First-principles data

rVV10 run on fluorite-type CoSi2 in Fm-3m finished: volume = 13.0 Å³/atom; vs lab value: volume 12.87 Å³/atom (diffraction)
GGA-PBEsol run on InAl3N4 in P3m1, under 2 GPa pressure finished: mean electron mass = 0.26 m_e
GGA-PBEsol run on rock-salt HgTe in Fm-3m finished: bulk modulus = 61 GPa; vs lab value: HgTe (zincblende, F-43m): bulk modulus 43 GPa
GGA-PBEsol run on Li2TaNbO6 in R3, under 2 GPa pressure finished: lattice constant a = 5.108 Å, lattice constant c = 13.74 Å, density = 6.157 g/cm³, mean distance to the nearest neighbour = 1.925 Å, shortest distance from Nb to its first shell of neighbours = 1.897 Å, longest distance from Nb to its first shell of neighbours = 2.076 Å
HSE run on GeTi3O8 in P312, -4.5% axial strain along [0001] at fixed cross-section finished: calculated smallest direct gap = 5.312 eV
SevenNet-0+D3(BJ) (machine-learned potential) run on In2GaAlO6 in P-6m2 finished: shear modulus (Hill average) = 70.95 GPa, Young's modulus (Hill average) = 188.3 GPa, elastic constant C11 = 262.9 GPa, elastic constant C12 = 149.1 GPa, elastic constant C13 = 133.8 GPa, elastic constant C33 = 276.8 GPa
r²SCAN run on LiCr3O8 in Pnnm, +2% axial strain along [001] at fixed cross-section (remark: not the ground state) finished: largest spin moment on one atom = 2.313 μB, energy relative to the unstrained cell = 2.937 meV/atom, uniaxial stress, positive in tension = 4.023 GPa
GGA-PBE run on MgHf2Nb in Pmm2 finished: density = 9.351 g/cm³, mean distance to the nearest neighbour = 3.016 Å, lattice constant a = 3.037 Å, lattice constant b = 4.979 Å, lattice constant c = 5.569 Å, mean distance from the Mg site to its 12 nearest neighbours = 3.120 Å
r²SCAN run on Mg4Ta2Se9 in P-3c1 finished: mean electron mass = 0.37 m_e
PET-OMAD-S (machine-learned potential) run on InAl2Sb2As in Imm2 finished: lowest optical phonon at the zone centre (negative if imaginary) = 51.12 cm⁻¹
GGA-PBEsol run on Fe3SO6 in R3 finished: volume = 11.7 Å³/atom
revPBE run on La4AgAlSn2 in C2/m finished: energy of formation = -0.49 eV/atom
SCAN run on TiTaW6 in Pmmm, +1.6% biaxial strain in (001), no Poisson relaxation finished: density of states within about 0.2 eV of the Fermi level = 0.525 states/eV per atom
GGA-PBEsol run on KAlSiO4 in P31c, biaxially strained by -1% in the (0001) plane finished: strain normal to the (0001) plane = 0.320 %
GGA-PBE run on Sn2Si3Ge5 in Imm2, +2% biaxial strain in (001), no Poisson relaxation finished: energy relative to the unstrained cell = 8.001 meV/atom, mean in-plane stress, positive in tension = 2.568 GPa
PBE0@PBE run on polar orthorhombic HfO2 in Pca2_1, biaxially strained by +2% in the (001) plane finished: calculated band gap = 7.01 eV; vs lab value: unstrained HfO2 (P21/c): band gap 5.9 eV
GGA-PBEsol run on CsPbI3 in P4/mbm (remark: doubtful: it includes the strain energy of another functional's geometry) finished: energy of formation = -1.18 eV/atom; vs lab value: CsPbI3 (Pnma): formation enthalpy -538.9 kJ/mol (solution calorimetry in DMSO)
GGA-PBE run on Al6NP3Sb2 in P3m1, at 6 GPa finished: density of states within about 0.4 eV of the Fermi level = 0.124 states/eV per atom
GGA-PBE run on InGa2N3 in Cm, biaxially strained by +1% in the (100) plane finished: lattice constant a = 5.757 Å, lattice constant b = 10.12 Å, lattice constant c = 5.840 Å, density = 6.145 g/cm³, mean distance to the nearest neighbour = 2.006 Å, shortest distance from Ga to its first shell of neighbours = 1.952 Å
GGA-PBE run on HfSO5 in Pnma finished: lowest optical phonon at the zone centre (negative if imaginary) = -37.83 cm⁻¹
LDA run on TaSe2, nanosheet finished: work function = 5.65 eV
HSE06@PBE run on A-type Y2O3 in P-3m1, biaxially strained by +0.5% in the (0001) plane finished: calculated smallest direct gap = 6.062 eV; vs lab value: unstrained Y2O3 (Ia-3): band gap 5.6 eV (approximate value)
GGA-PBE run on GaInAsSb in R3m finished: density of states within about 0.2 eV of the Fermi level = 0.104 states/eV per atom
GGA-PBE run on PbTaO3 in Pm-3m, under 20 GPa pressure finished: volume = 12.5 Å³/atom
GGA-PBE run on Ba2YGaS5 in Cmc2_1, biaxially strained by -1% in the (010) plane finished: calculated band gap = 1.74 eV
HSE06@PBE run on Ga4B3P7 in Cm, uniaxial [001] strain of +1.5% finished: calculated smallest direct gap = 1.473 eV
optB88-vdW run on HfTiS4 in P-3m1, +2.4% uniaxial strain along [0001] finished: hole mass (harmonic mean over directions) = 0.232 m_e, energy relative to the unstrained cell = 1.507 meV/atom, uniaxial stress, positive in tension = 0.898 GPa
GGA-PBEsol run on In2TeSe, nanosheet, biaxial in-plane strain ε = +3% finished: calculated band gap = 0.97 eV
r²SCAN run on Na2LiCrF7 in Ima2 finished: calculated gap between filled and empty bands at the mesh's k-points, which can be wider than the band gap (0 if under 0.1 eV) = 0.59 eV
GGA-PBE run on Bi2Te2O, nanosheet finished: calculated smallest direct gap = 1.283 eV
MACE-MPA-0 (machine-learned potential) run on HfZrTaS6, nanosheet, biaxial in-plane strain ε = +0.75% finished: energy relative to the unstrained cell = 1.332 meV/atom, mean in-plane stress, positive in tension = 0.734 N/m
PET-OMat-S+D3(BJ) (machine-learned potential) run on CuPt-type InGaP2, under 1.5 GPa pressure (remark: without LO-TO splitting) finished: top optical phonon = 363 cm-1; vs lab value: InGaP2 (alloy, F-43m) at ambient pressure: highest zone-centre phonon 372 cm⁻¹ (infrared transmission)